DFT results

According to HSE06, a neutral Ag vacancy (site 2 of 2) in PdAuAg6 in P-6m2 (24-atom cell) has a density of electronic states g(E) within roughly 0.4 eV on either side of the Fermi level of 0.243 states/eV per atom. According to r2SCAN, In1 P1 Rb1(010) surface in C2/m (slab thickness = 10.4 Å) has an E_vac − E_CBM of 2.11 eV. At the HSE12s level, Ga3 In1 La4(11-20) surface in R-3m (slab thickness = 8.0 Å) shows a computed bandgap energy of 0.00 eV. At the PET-MAD-S 1.6 (machine-learned potential) level, the point defect V_Se (q = 0) (next to 1 Ge, 2 In and 1 Sn) in Ge1 In4 Se8 Sn1 in R3m (supercell size: 28 atoms, reference: pure elements) shows a ΔE_f of 1.07 eV. At the r²SCAN+rVV10 level, the point defect V_Pt (q = 0) in Pd2 Pt1 Ru3 Si3 in Pm (supercell size: 36 atoms, reference: pure elements) shows a ΔE_f of 1.68 eV. According to PBEsol, Hf1 Pd1 Rh1 Sn1 in F-43m (remark: without LO-TO splitting) has a highest optical phonon frequency at Γ of 157 cm^-1. At the PBEsol level, Hf2 In1 N1(11-20) surface in R3m (slab thickness = 6.4 Å) shows a density of electronic states g(E) within roughly 0.2 eV on either side of the Fermi level of 0.529 states/eV per atom. At the PBE0+SOC level, the point defect V_S (q = 0) (site 1 of 2) in Cd4 Mg1 S3 Te2 in I-4m2 (periodic cell with 30 atoms) shows a computed largest spacing between adjacent energy levels near the Fermi level of 2.377 eV and a computed E_LUMO − E_HOMO of 2.377 eV. According to HISS, Fr2 H2 Pt1(100) surface in I4/mmm (slab thickness = 4.4 Å) has a computed bandgap energy of 1.88 eV. According to HSE06, Ba3 Cu1 Pd3(001) surface in C2/m (slab thickness = 14.9 Å) has a density of electronic states g(E) within roughly 0.2 eV on either side of the Fermi level of 0.275 states/eV per atom. At the r2SCAN level, Al1 Mo5 Nb6 in Immm shows a density of electronic states g(E) within roughly 0.4 eV on either side of the Fermi level of 0.616 states/eV per atom. According to HSE06, the point defect Au_Be in Be1 O1 in P4_2/mnm (on 1 of 32 sublattice sites) has a computed largest spacing between adjacent energy levels near the Fermi level of 3.819 eV, a computed E_LUMO − E_HOMO of 1.917 eV, a total spin magnetic moment of the cell of 1 μ_B and a highest spin moment of any atom of 0.486 μ_B. Measurements on undoped Be1 O1 (wurtzite, P63mc) find a band gap of 10.6 eV.